Computed values

Zn₃Cd₂In₂S₈ [#22], -2.4% biaxial strain in the (001) plane; HSEsol (remark: without LO-TO splitting); maximum zone-center phonon frequency (no LO-TO splitting) 351 cm⁻¹
BaLa2InN [P4/mmm]; PET-OMat-S (machine-learned potential) (remark: without LO-TO splitting); maximum zone-center phonon frequency (no LO-TO splitting) 249 cm⁻¹
MgZnO2 [P-4m2]; PBEsol (remark: without LO-TO splitting); maximum zone-center phonon frequency (no LO-TO splitting) 537 cm⁻¹
TiPb2O6 [P-31m]; WC (remark: without LO-TO splitting); maximum zone-center phonon frequency (no LO-TO splitting) 632 cm⁻¹
Sr₂Pd₃In [#166], on the lattice of Ca2Pd3In; r2SCAN (remark: without LO-TO splitting); maximum zone-center phonon frequency (no LO-TO splitting) 239 cm⁻¹
ZrHf₂CN₂ [#44]; PET-OMat-S (machine-learned potential) (remark: without LO-TO splitting); maximum zone-center phonon frequency (no LO-TO splitting) 594 cm⁻¹
GaScN₂ [#12]; PBEsol (remark: without LO-TO splitting); maximum zone-center phonon frequency (no LO-TO splitting) 695 cm⁻¹
NiAg₃ [#221]; LDA (remark: without LO-TO splitting); maximum zone-center phonon frequency (no LO-TO splitting) 214 cm⁻¹
Cs₂SrCaBr₆ [#225]; MACE-MPA-0 (machine-learned potential) (remark: without LO-TO splitting); maximum zone-center phonon frequency (no LO-TO splitting) 192 cm⁻¹
Mg₅TiGa₂ [#21]; MACE-MPA-0 (machine-learned potential) (remark: without LO-TO splitting); maximum zone-center phonon frequency (no LO-TO splitting) 272 cm⁻¹
Ba2SH2 [P-3m1], at 6 GPa; r²SCAN+D3(BJ) (remark: without LO-TO splitting); maximum zone-center phonon frequency (no LO-TO splitting) 868 cm⁻¹
Sr₂Ag₂SeTeF₂ [#99]; HSE06 (remark: without LO-TO splitting); maximum zone-center phonon frequency (no LO-TO splitting) 268 cm⁻¹
InScGe₂O₇ [#5]; r2SCAN (remark: without LO-TO splitting); maximum zone-center phonon frequency (no LO-TO splitting) 1002 cm⁻¹
CaTi₂Ir₂ [#139], at 2.5 GPa; PBEsol (remark: without LO-TO splitting); maximum zone-center phonon frequency (no LO-TO splitting) 311 cm⁻¹
rhombohedral Al₄C₃, +1.8% shear strain between [0001] and [11-20]; MACE-MPA-0+D3(BJ) (machine-learned potential) (remark: without LO-TO splitting); maximum zone-center phonon frequency (no LO-TO splitting) 798 cm⁻¹; vs measured: Al4C3 (R-3m): highest zone-centre phonon 864 cm⁻¹ (the highest of six Raman-active modes, at room temperature, by Raman spectroscopy, on a powder)
ZrPtS₂Se₂ [#164]; r²SCAN+D3(BJ) (remark: without LO-TO splitting); maximum zone-center phonon frequency (no LO-TO splitting) 337 cm⁻¹
Fe₃InAl₂ [#123]; PBEsol (remark: without LO-TO splitting); maximum zone-center phonon frequency (no LO-TO splitting) 343 cm⁻¹
Ti4Bi2Sb5As [Amm2], +2.4% biaxial strain in the (010) plane; r2SCAN (remark: without LO-TO splitting); maximum zone-center phonon frequency (no LO-TO splitting) 251 cm⁻¹
Cs2TiBr5I [I4mm], +1% biaxial strain in the (110) plane; r2SCAN (remark: without LO-TO splitting); maximum zone-center phonon frequency (no LO-TO splitting) 256 cm⁻¹
YRuGa [#187]; PBEsol (remark: without LO-TO splitting); maximum zone-center phonon frequency (no LO-TO splitting) 239 cm⁻¹
Y₃PdAg₂ [#123]; HSE06 (remark: without LO-TO splitting); maximum zone-center phonon frequency (no LO-TO splitting) 156 cm⁻¹
TiPtNiZn [I-4m2]; SevenNet-0 (machine-learned potential) (remark: doubtful: it relaxed to a cell whose proportions differ from the given one's by over 8%; without LO-TO splitting); maximum zone-center phonon frequency (no LO-TO splitting) 181 cm⁻¹
ZnBiBr [#63]; r²SCAN+D3(BJ) (remark: without LO-TO splitting); maximum zone-center phonon frequency (no LO-TO splitting) 191 cm⁻¹
Ba₂Sn₃O₈ [#12], -0.75% biaxial strain in the (001) plane; PBEsol (remark: without LO-TO splitting); maximum zone-center phonon frequency (no LO-TO splitting) 595 cm⁻¹